compound, symmetry, system, theory, remark, result, measured
wurtzite BN, -, -, PBE, -, volume 6.0 Å3/atom, BN (F-43m): volume = 5.91 Å³/atom (diffraction)
Co4Fe7Ni3, "P4/mmm, #123", -2.25% axial strain in the [001] direction, PBEsol, doubtful, strain-induced change in total energy 1.237 meV/atom, -